DFT results

Pb2MgMoO6 (space group I4/m), -1% biaxial strain in the (001) plane; DFT-LDA; calculated band gap 1.25 eV
YNbO4 (space group Cmmm), at 7.5 GPa; PBE+SOC; calculated band gap 2.30 eV [experiment: YNbO4 (C2/c) at ambient pressure: band gap = 4.1 eV (powder, absorption edge and luminescence excitation)]
monoclinic YScSi2O7 (space group C2, monoclinic), +3% isotropic strain within the (010) plane; PBE0; calculated band gap 7.29 eV
spinel manganese thiochromite (space group Fd-3m, cubic); HSEsol (remark: not the ground state); calculated band gap 1.92 eV